Computed values

compound, symmetry, case, experimental value, theory, remark, volume [Å³ per atom]
orthorhombic Ni₄Ru₅Nb₃, "Pmmm, no. 47", -2% biaxial strain in the (100) plane, -, r2SCAN, -, 13.2
orthorhombic ordered Cd₀.₂₅Hg₀.₇₅Te, "Pmn2₁, no. 31", -2.25% biaxial strain in the (001) plane, -, PBEsol, -, 33.6
trigonal CrLiRbO₄, "P31c, no. 159", -, CrLiRbO4 (P63): volume 16.89 Å³/atom (diffraction), HSE06, -, 16.7
orthorhombic LiNaSe, "Cmme, no. 67", -, -, MACE-MPA-0 (machine-learned potential), -, 26.4
tetragonal TiMgO₃, "P4mm, no. 99", -, TiMgO3 (R-3): volume 10.26 Å³/atom (diffraction), SevenNet-l3i5+D3(BJ) (machine-learned potential), -, 12.5
Al5Sb3Se3, Pmm2, +1.6% uniaxial strain along [010], -, HSE06, -, 28.7
monoclinic C₅FeO₅, "C2/c, no. 15", at 1.5 GPa, C5FeO5 (C2/c) at ambient pressure: volume 16.01 Å³/atom (diffraction), HSE06+D3, -, 14.2
trigonal SnTa₂S₂Se₄, "P3m1, no. 156", -, -, rev-vdW-DF2, -, 23.0
NiAs-type ScTe, "P6₃/mmc, no. 194", -0.5% biaxial strain in the (10-10) plane, -, SevenNet-0 (machine-learned potential), -, 25.5
orthorhombic Al₆PdCo₅, "Cmmm, no. 65", +1.5% uniaxial strain along [010], -, PBEsol, -, 11.8
Sc2Se3, Fddd, +1% biaxial strain in the (001) plane, -, r2SCAN, -, 24.7
monoclinic In₂YbO₄, "C2/m, no. 12", -, -, PBEsol, doubtful: it relaxed to a cell whose proportions differ from the given one's by over 8%, 14.4
orthorhombic AlMo₅Nb₆, "Immm, no. 71", -, -, SOGGA11, -, 16.5
monoclinic Ta₃ZrC₄, "C2/m, no. 12", +1.6% uniaxial strain along [100], -, r2SCAN, -, 11.7
tetragonal AlIn₄P₄As, "I4̄m2, no. 119", -, -, MACE-MPA-0 (machine-learned potential), -, 25.9
tetragonal ordered Mg₀.₂₅Zn₀.₇₅Pt, "I4/mmm, no. 139", +2.4% biaxial strain in the (100) plane, -, PBEsol, -, 14.6